Simulation summary

At the PBE level, a trigonal NiCrTe2(11-20) slab (space group P-3m1) (4.0 Å film) (remark: doubtful) shows an average nearest-neighbour interatomic distance of 2.598 Å, a film thickness (nucleus to nucleus) of 2.658 Å and a separation of the closest pair of atoms of 2.577 Å.

At the PBE+D3(BJ) level, a neutral P vacancy (next to 1 Ga and 3 In) in InGaP2 (space group P3m1) (36-atom cell) (remark: doubtful) shows a total magnetic moment per cell of 0.375 μ_B and a largest atomic spin magnetic moment of 0.022 μ_B.

At the r²SCAN level, a neutral vacant tellurium site (VTe) (site 5 of 6) in triclinic Zn5CdTe6 (space group P1) (24-atom cell) shows an average outward breathing displacement of the defect's nearest neighbours of -0.124 Å and a maximum host-atom displacement of 1.115 Å.

At the PBE level, the (110) surface of GeSiO4 (space group C2221) (10.1 Å film) shows a γ_surf of 1.0 J/m2.

At the r²SCAN level, the (010) surface of Cd2ZnSeTe2 (space group Imm2) (6.6 Å film) shows a γ_surf of 0.3 J/m2.

According to PBEsol, a tetragonal FeNi3(100) slab (space group I4/mmm) (7.0 Å film) has an average nearest-neighbour interatomic distance of 2.410 Å, a film thickness (nucleus to nucleus) of 5.160 Å and a separation of the closest pair of atoms of 2.402 Å.

According to PBEsol, the (100) surface of Si3C2Ge (space group I-4m2) (8.1 Å film) has a work function Φ of 4.6 eV.

According to rev-vdW-DF2, rhombohedral ZnSiTe3 (space group R3m) has an average volume per atom of 25 Å³/atom.

At the LDA level, a cubic PtAg3(111) slab (space group Pm-3m) (4.6 Å film) shows a work function Φ of 5.3 eV.

At the HSE06 level, wolframite InTaO4 (space group P2/c) shows a calculated energy band gap of 5.3 eV.

According to PBE, tetragonal NbZrHfN3 (space group I4mm) has an electronic DOS in a window of about ±0.2 eV centered on the Fermi energy of 0.369 states/eV per atom.

At the r²SCAN level, a trigonal AlInAsSb(11-20) slab (space group P3m1) (6.5 Å film) shows a VBM depth below vacuum of 5.3 eV.

At the HSE06 level, an orthorhombic Hg2SeTe(010) slab (space group Pmc21) (7.7 Å film) shows a conduction band minimum below the vacuum level of 4.3 eV.

At the PBEsol+D3(BJ) level, the (10-10) surface of wurtzite GaSb (space group P63mc) (14.9 Å film) shows a calculated Eg^dir of 0.632 eV. As measured, GaSb (P63mc) has a band gap of 0.84 eV (nanostructure, monochromated valence EELS onset).

At the r²SCAN+rVV10 level, a sheet of MoS2 shows an average in-plane Young's modulus of the sheet of 134.8 N/m.

At the GFN1-xTB (tight binding) level, a neutral Ge-on-Si antisite (site 2 of 9) in GeSi9 (space group Cm) (30-atom cell) (remark: doubtful: the k-points may have missed a band edge, or a crossing of bands) shows a calculated width of the largest electronic gap close to EF of 0.504 eV and a calculated energy separation between the highest filled and lowest empty states of 0.504 eV.

According to PBE+D3, a substitutional nitrogen atom (NC) in a sheet of C (carbon) (1 in 32) (remark: doubtful) has a work function Φ of 3.5 eV.

At the PET-MAD-S 1.6 (machine-learned potential) level, triclinic Sn4Se5S3 (space group P1) shows an average volume per atom of 30 Å³/atom.

At the PBEsol level, a tungsten dopant on a hafnium site (WHf) in hexagonal Zr2HfN3 (space group P-6m2) (25% W) shows a length of lattice vector a of 3.124 Å, a unit-cell parameter c of 16.32 Å, a doped-site bond distance d_avg, averaged over the 6 nearest neighbours of 2.196 Å and a change in cell volume per atom of -1.277 %.

At the PBEsol level, a neutral Si vacancy (site 3 of 3) in Ge2Si5C (space group Pmm2) (32-atom cell) shows an average outward breathing displacement of the defect's nearest neighbours of -0.241 Å and a maximum host-atom displacement of 0.498 Å.

At the HSE06@PBE level, a (110) film of InP (about 12 Å thick) shows a calculated Eg^dir of 1.837 eV.

According to HSE06@PBE, the (11-20) surface of YAgSe2 (space group P3m1) (4.1 Å film) has a calculated Eg^dir of 3.074 eV.

At the revPBE+D3(BJ) level, the (010) surface of PbGeO4 (space group Cmmm) (3.4 Å film) shows a work function Φ of 5.9 eV.

According to PBEsol+D3(BJ), a rhombohedral AlMg4Sb(11-20) slab (space group R-3m) (7.0 Å film) has a calculated energy band gap of 0.0 eV.

At the RPBE level, orthorhombic Re2YSiB (space group Cmcm) shows an electronic DOS in a window of about ±0.4 eV centered on the Fermi energy of 0.536 states/eV per atom.

At the r²SCAN level, monoclinic Ni2Co6Si3Ge (space group Pm) shows an electronic DOS in a window of about ±0.4 eV centered on the Fermi energy of 0.545 states/eV per atom, a spin polarization near EF of -28.82 %, a largest atomic spin magnetic moment of 1.196 μ_B and a mixing enthalpy with respect to Pm Co3NiGe2 and Pm Co3NiSi2 of 7.632 meV atom⁻¹.

At the rev-vdW-DF2 level, polar orthorhombic zirconium(IV) oxide shows a calculated energy band gap of 3.9 eV. Measurements on ZrO2 (phase not stated) find a band gap of 5.8 eV.

According to SevenNet-0+D3(BJ) (machine-learned potential), a nitrogen dopant on an oxygen site (NO) (site 2 of 4) in libethenite HCu2PO5 (1 in 20) has an energy of substitution of 3.7 eV.

At the LDA level, RuFe3C4 (space group R3) shows an average volume per atom of 9 Å³/atom.

According to vdW-DF-cx, an alpha-cristobalite silicon(IV) oxide(001) slab (space group P41212) (8.8 Å film) (remark: doubtful: it includes the strain energy of another functional's geometry) has a γ_surf of 2.1 J/m2. Experiment gives SiO2 (phase not stated) a mean surface energy of 0.287 J/m² (surface free energy in vacuo).

At the r²SCAN level, a two-dimensional structure of Bi2CaBaS4F2 (remark: doubtful: the cell and its end members may not have kept one structure) shows a ΔE_mix vs. isostructural 2D CaBiS2F and 2D BaBiS2F of 13.59 meV atom⁻¹.

According to r²SCAN, an orthorhombic CuRuBC(010) slab (space group Amm2) (5.3 Å film) has an electronic DOS in a window of about ±0.2 eV centered on the Fermi energy of 0.704 states/eV per atom.